Computed values

| compound | symmetry | system | theory | remark | result | expt. |
|---|---|---|---|---|---|---|
| cubic BaSnO3 | - | starting from the Pm-3m structure | PBE | doubtful | VRH shear modulus G 86.28 GPa; aggregate Young's modulus Y (VRH) 208.5 GPa; second-order elastic constant C11 226.0 GPa; second-order elastic constant C12 65.69 GPa; second-order elastic constant C44 90.63 GPa; Poisson's ratio (Voigt–Reuss–Hill average) 0.208 | shear modulus 99.9 GPa (cubic, ceramic, 298 K, about 95% dense), Young's modulus 244 GPa (cubic, ceramic, 298 K, about 95% dense), Poisson's ratio 0.22 (cubic, ceramic, 298 K, about 95% dense, derived from measured E and G) |
| ScMn2AlAs | I4mm | spins alternating (001) planes | PBEsol | - | magnetic moment per atom 0.00 μB per atom | - |
| monoclinic BiSbSe2Br2 | P21/m | - | PBE+D3(BJ) | - | calculated minimum direct energy gap 1.430 eV | - |
| hexagonal SbNbAs2F2 | P-6m2 | - | PBE+D3(BJ) | - | a-axis length 3.070 Å; lattice parameter c 12.94 Å; ρ 6.331 g/cm^3; mean nearest-neighbour (NN) spacing 2.582 Å | - |
| hexagonal close-packed Pd | - | - | WC | - | density of states within about 0.2 eV of the Fermi energy 2.293 states/eV per atom; avg. Fermi velocity v_F 2.555 10⁵ m/s | - |
| trigonal ordered Hg0.5Zn0.5O | P3m1 | at the lattice parameters of CdZnO2 | PBE0 | doubtful: the run may have ended in a false, metastable or unconverged electronic or spin state | calculated minimum direct energy gap 0.529 eV | - |
| rhombohedral K4AlTaCl12 | R-3m | +0.8% (10-10) biaxial strain | MACE-MPA-0 (machine-learned potential) | doubtful: it relaxed to a cell whose proportions differ from the given one's by over 8% | atomic volume 31.3 Å^3/atom | - |
| In6SbAs2P3 | P31m | +2% biaxial strain in the (0001) plane | PBE | - | softest optical mode frequency at q = 0 (negative if unstable) 43.39 cm-1 | - |
| monoclinic MnZn2Bi2O8 | P21/c | - | PBE+U | - | atomic volume 14.4 Å^3/atom | - |
| tetragonal Li2BiH5 | I4/m | - | SevenNet-l3i5+D3(BJ) (machine-learned potential) | doubtful: it relaxed to a cell whose proportions differ from the given one's by over 8%; without LO-TO splitting | ω_max(Γ) 1462 cm-1 | - |
| orthorhombic Pb2SbVO6 | Pmm2 | - | PBE | - | density of states within about 0.2 eV of the Fermi energy 0.290 states/eV per atom; electron spin polarization in an energy window around E_F 70.24 %; highest spin magnetic moment among all atomic sites 0.492 Bohr magnetons | - |
| trigonal Li2Ba2Mg2O5 | P-3m1 | - | MACE-MPA-0 (machine-learned potential) | - | second-order elastic constant C44 63.92 GPa | - |
| alpha-PbO2-type SnO2 | Pbcn | - | LDA | doubtful | mean nearest-neighbour (NN) spacing 2.026 Å; lattice parameter c 5.216 Å | a = 4.714, b = 5.727, c = 5.214 Å (powder, X-ray diffraction, on the paper's own axes) |
| monoclinic ordered In2S1.5Te1.5 | Cm | -2% (100) biaxial strain | PBE+D3(BJ) | - | calculated energy gap 0.00 eV | - |
| trigonal Hf2Sn2PtTe10 | P3m1 | - | SCAN | - | calculated energy gap 0.00 eV | - |
| monoclinic Fe3Pt2Pd3Cu4 | P2/m | - | PET-OMat-S (machine-learned potential) | not the ground state; without LO-TO splitting | ω_max(Γ) 222 cm-1 | - |
| LuIn3 | Pm-3m | - | LDA | without LO-TO splitting | ω_max(Γ) 148 cm-1 | - |
| hexagonal HfN | P63/mmc | -1% (0001) biaxial strain | PBEsol | - | electronic density of states at the Fermi level N(E_F) 0.280 states/eV per atom; total energy per atom referenced to zero strain 5.080 meV/atom; mean in-plane stress σ_∥ (positive = tensile) -6.613 GPa | - |
| trigonal Na2Mn2Ga2O7 | P-3m1 | - | r2SCAN | - | magnetic moment per atom 0.61 μB per atom | - |
| orthorhombic PtCoSi2 | Pmc21 | +2.4% uniaxial deformation along [100] | r2SCAN | - | density of states within about 0.2 eV of the Fermi energy 0.162 states/eV per atom | - |
| WMo3S7Te | P3m1 | -1% biaxial strain in the (0001) plane | PBE+D3(BJ) | - | atomic volume 17.8 Å^3/atom | - |
| 4H-SiC | - | +1.6% uniaxial deformation along [1-100] | Vashishta (force field) | without LO-TO splitting | ω_max(Γ) 1040 cm-1 | unstrained SiC (3-layer polytype, F-43m): highest zone-centre phonon 795 cm⁻¹ (Raman) |
| trigonal AuAg2In | P3m1 | +2.4% (11-20) biaxial strain | PBE | - | electronic density of states at the Fermi level N(E_F) 0.281 states/eV per atom; mean in-plane stress σ_∥ (positive = tensile) 1.262 GPa | - |
| hexagonal MgVHg6 | P-6m2 | - | PBE | - | atomic volume 22.0 Å^3/atom | - |